Calculated properties

Experimentally, CaCuF4 (I4/mcm) has a volume of 12.43 Å³/atom (diffraction). At the r2SCAN+U level, CaCuF4 in I4/mcm shows an average volume per atom of 12.4 Å^3/atom.
According to AFQMC on cohesion (against r2SCAN+rVV10), Rb2P2S6 in Immm has a ΔE_coh (AFQMC − DFT) of -0.05 eV atom⁻¹.
According to r2SCAN meta-GGA, sodium orthostannate in P-1 has a density of 3.42 g/cc, an energy relative to competing phases of 26 meV per atom and an E_coh of 3.81 eV atom⁻¹.
According to r2SCAN+U, Zn2V4O9 in P-1 has a calculated smallest direct gap of 0.19 eV.
At the r2SCAN meta-GGA level, Y3NiGaS7 in P63 shows a formation enthalpy of -1.76 eV atom⁻¹.
According to AFQMC on cohesion (with the RPA's size correction), distrontium silicate in P-3m1 has a cohesive energy from auxiliary-field quantum Monte Carlo of 5.866 eV atom⁻¹ and a proportion of the cohesion energy arising from correlation effects of 31 %.
At the DD-RSH-CAM with spin-orbit coupling level, ilmenite-type CuVO3 in R-3 shows a calculated band gap Eg of 1.63 eV.
At the r2SCAN+rVV10 level, half-Heusler LaPdBi shows a formation enthalpy of -1.09 eV atom⁻¹.